Simulation summary

[DFT-PBEsol] GaCuNiLa in R3m, under uniaxial strain of +3% in the [11̄00] direction, other dimensions fixed (remark: without LO-TO splitting): highest optical phonon frequency at Γ = 225 cm-1
[SevenNet-0 (machine-learned potential)] Ga₂CaSiP₂N₂ in Fmm2: Debye temperature Θ_D from the average sound velocity = 353.5 K
[sX-LDA] LaLuSi2O7 in C2: calculated smallest valence-to-conduction band gap at the same k-point = 6.133 eV
[DFT-r2SCAN] HgZnTe2 in I-42d, at 1.5 GPa (remark: without LO-TO splitting): highest optical phonon frequency at Γ = 189 cm-1
[DFT-PBEsol] Na₂CsSbO₄ in I4̄2m (remark: without LO-TO splitting): highest optical phonon frequency at Γ = 694 cm-1
[N12] ZnK₂Se₂ in Ibam: E_form = -0.9 eV/atom
[MACE-MPA-0 (machine-learned potential)] Cu₂Ag in P6₃/mmc (remark: without LO-TO splitting): highest optical phonon frequency at Γ = 215 cm-1
[MACE-MPA-0+D3(BJ) (machine-learned potential)] PdF₄ in Fdd2, ε_biax = +2.4% in the (001) plane: volume per atom = 14 Å^3/atom [measured: unstrained PdF4 (Fdd2): volume 12.57 Å³/atom (diffraction)]
[rMS-RPBEl] ordered Ga₀.₅Al₂.₅N₂P in P3m1, P = 1.5 GPa: volume per atom = 13 Å^3/atom
[r²SCAN+rVV10] Bi₂BaS₄ in R3̄m, lattice parameters set to SrBi₂S₄ values: lowest zone-center optical phonon frequency (negative if imaginary) = 31.63 cm-1
[DFT-HSE06] HfNb2Rh6Zn3 in Immm: calculated bandgap = 0.0 eV
[DFT-HSE06] ordered Sr₀.₅Ca₀.₅HfO₃ in Imm2: theoretical density = 7.257 g/cc, average nearest-neighbor distance = 2.142 angstrom, unit-cell edge length a = 5.767 angstrom, b-axis length = 8.050 angstrom, lattice constant c = 5.724 angstrom, mean Hf-site bond distance (CN = 6) = 2.081 angstrom
[DFT-HSE06] TiCuP₂ in P4/nmm (remark: doubtful: it includes the strain energy of another functional's geometry): E_form = -0.7 eV/atom
[DFT-PBEsol] Cd2MnS3 in P63mc, +3% biaxial strain in the (11-20) plane, other dimensions held (remark: not the ground state): largest local magnetic moment (spin contribution) = 4.316 μ_B, E(ε) − E(0) = 17.21 meV per atom, ⟨σ_∥⟩ (tension positive) = 3.699 GPa
[DFT-r2SCAN] ordered CuGa₂AsSe₀.₅S₁.₅ in C2: harmonic mean of the directional hole effective masses = 0.229 m_0, Γ-point frequency of the computational cell's topmost phonon branch = 339.1 cm-1, enthalpy of mixing ΔH_mix from the I4̄m2 end members CuGa₂AsSe₂ and CuGa₂AsS₂ = 0.749 meV per atom
[BLYP] Ir₃Cr in R3̄m: net magnetic moment μ = 0.3 μ_B/atom
[r²SCAN+SOC] Sc₃Se₂S₂ in C2/m, (001) in-plane biaxial strain of +3%, no out-of-plane cell relaxation: density of states within about 0.2 eV of the Fermi energy = 0.328 states/eV per atom
[TASK] AgLiCl₂ in I4̄2d: calculated smallest valence-to-conduction band gap at the same k-point = 4.370 eV
[DFT (LDA)] SrIn₂F₄ in I4/mmm: C13 = 24.36 GPa, C33 = 50.71 GPa, C44 = 23.99 GPa, Poisson's ratio (Voigt–Reuss–Hill average) = 0.266
[r²SCAN+rVV10] K₂SeSO₅ in P1: calculated smallest valence-to-conduction band gap at the same k-point = 4.184 eV
[DFT-HSE06] IrTi₂Si₅ in C222, lattice parameters set to Ti₂IrAl₅ values: calculated bandgap = 0.0 eV
[PET-OMAD-S (machine-learned potential)] NbNi3 in Pmmn, +2% uniaxial strain along [010], other dimensions held (remark: without LO-TO splitting): highest optical phonon frequency at Γ = 259 cm-1
[r²SCAN+SOC] HfV2 in I4/mmm: density of states within about 0.2 eV of the Fermi energy = 1.103 states/eV per atom, average v_F = 2.858 10⁵ m/s
[r²SCAN-L] Mo₂Ti₃ in R3̄m, (0001) in-plane biaxial strain of +2%, no out-of-plane cell relaxation: density of states within about 0.2 eV of the Fermi energy = 1.303 states/eV per atom, E(ε) − E(0) = 13.17 meV per atom, ⟨σ_∥⟩ (tension positive) = 6.816 GPa